First-principles data

| Compound | Symmetry | System | expt. | Method | Remark | Result |
|---|---|---|---|---|---|---|
| TiZr15Zn16N32 | Pm, No. 6 | - | - | r²SCAN | - | net magnetic moment 0.00 μB/atom |
| Re2WOsO12 | R-3m, No. 166 | - | - | r²SCAN | - | volume 13.2 Å³/atom |
| NiHf2 | I4/mcm, No. 140 | (310) face, no spin | - | r²SCAN | - | surface energy 2.08 J/m2 |
| BeCo2O4 | Fd-3m | temperature: 300 | - | r2SCAN+U+rVV10 | - | lattice thermal conductivity in its best direction at 300 K by the Boltzmann equation in r2SCAN+U 88.83 W/(m K); mean lattice thermal conductivity with one isotope of each element at 300 K by the Boltzmann equation in r2SCAN+U 89.02 W/(m K); share of the heat-carrying phonons' scattering that is by four-phonon collisions at 300 K by the Boltzmann equation in r2SCAN+U 2.0 %; free path beyond which half of the heat is carried at 300 K by the Boltzmann equation in r2SCAN+U 130.1 nm; lattice thermal conductivity along a at 300 K by the Boltzmann equation in r2SCAN+U 88.83 W/(m K); lattice thermal conductivity along b at 300 K by the Boltzmann equation in r2SCAN+U 88.83 W/(m K) |
| Ga5PtCo3 | R3m, No. 160 | (11-20) face | - | r²SCAN | - | work function 4.69 eV |
| ScCsTe2 | R-3m, No. 166 | temperature: 900, bands: hse06, carriers: electrons, doping: 19 | - | strained cells' levels (r2SCAN, without spin-orbit coupling) | - | electrons' deformation potential 2.0 eV |
| orthorhombic BeSiN2 | Pna21, No. 33 | temperature: 300 | - | Boltzmann equation in PBEsol | - | mean lattice thermal conductivity at 300 K by the Boltzmann equation in PBEsol 157.51 W/(m K); lattice thermal conductivity in its worst direction at 300 K by the Boltzmann equation in PBEsol 153.50 W/(m K); ratio of the best direction's lattice thermal conductivity to the worst's at 300 K by the Boltzmann equation in PBEsol 1.04; mean width of the phonons, as a share of their frequency, at 300 K by the Boltzmann equation in PBEsol 0.16 %; share of the lattice thermal conductivity that is tunnelling between modes at 300 K by the Boltzmann equation in PBEsol 0.16 % |
| AuSr2Sb | Fm-3m, No. 225 | (111) face | - | r2SCAN+rVV10 | - | ionization energy 3.00 eV |
| In3S4 | Fd-3m, No. 227 | - | volume 22.02 Å³/atom (diffraction) | r²SCAN | - | volume 24.1 Å³/atom |
| cubic Laves phase Cr2Zr | - | - | Cr2Zr (phase not stated): density 6.8 g/cm³ | GGA-PBEsol | - | density 7.40 g/cm³; energy above competing phases -37 meV/atom; states at Fermi level 0.60 per eV per atom |
| Ca2Sr3Ge2N6 | C2/m, No. 12 | - | - | HSE06 | - | calculated least direct gap 3.24 eV |
| Zn3Cu6As4S12 | R3, No. 146 | - | density 4.38 g/cm³ (hexagonal, calculated from X-ray cell) | r2SCAN+rVV10 | - | density 4.47 g/cm³; energy above competing phases 30 meV/atom; cohesive energy 3.59 eV/atom |
| HBO2 | Pna21, No. 33 | (010) face | - | r²SCAN | - | ionization energy 7.36 eV |
| Li2CuVS4 | I-42m | - | - | HSE06 | - | calculated least direct gap 1.86 eV |
| Tc3H | R-3c | - | - | r²SCAN | - | formation energy -0.04 eV/atom |
| CrNdO4 | I41/amd, No. 141 | - | - | r2SCAN+U | 4f moments left out | net magnetic moment 0.00 μB/atom |
| NaBa2WO4N | P4mm | - | - | HSE06 | - | calculated least direct gap 2.94 eV |
| GaAl6Sb7 | R3m | - | - | r²SCAN | - | volume 29.4 Å³/atom |
| Y3ZrO6 | R-3 | - | - | HSE06 with spin-orbit coupling | - | spin splitting at the conduction edge in HSE06 0.000 meV; band gap with spin-orbit coupling in HSE06 0.43 eV; spin splitting at the valence edge in HSE06 0.000 meV; linear coefficient of the valence edge's spin splitting in HSE06 0.00 eV Å; linear coefficient of the conduction edge's spin splitting in HSE06 0.00 eV Å; excess of the least direct gap over the band gap with spin-orbit coupling in HSE06 0.63 eV |
| GaInSe2 | P-6m2, No. 187 | - | - | HSE06 | - | calculated band gap 1.39 eV |
| ZnCdMgAsP | P3m1, No. 156 | - | - | r2SCAN+rVV10 | - | bulk modulus 67 GPa |
| Ag5NaSi3O9 | P212121, No. 19 | - | - | r²SCAN | - | volume 13.6 Å³/atom |
| HfZrRu2Te2 | P-4m2 | - | - | r2SCAN with the gap of HSE06, with independent particles | - | film's extinction coefficient k at 365 nm 2.55; film's refractive index n at 365 nm 4.56 |
| AgMg3YBaSb4 | P21/m, No. 11 | temperature: 300 | - | Boltzmann equation in PET-MAD, on a structure that the potential relaxed and DFT didn't | - | mean lattice thermal conductivity at 300 K by the Boltzmann equation in a learned potential 1.40 W/(m K); lattice thermal conductivity in its best direction at 300 K by the Boltzmann equation in a learned potential 1.68 W/(m K); lattice thermal conductivity in its worst direction at 300 K by the Boltzmann equation in a learned potential 1.23 W/(m K); ratio of the best direction's lattice thermal conductivity to the worst's at 300 K by the Boltzmann equation in a learned potential 1.37; mean lattice thermal conductivity with one isotope of each element at 300 K by the Boltzmann equation in a learned potential 1.42 W/(m K); mean width of the phonons, as a share of their frequency, at 300 K by the Boltzmann equation in a learned potential 2.16 % |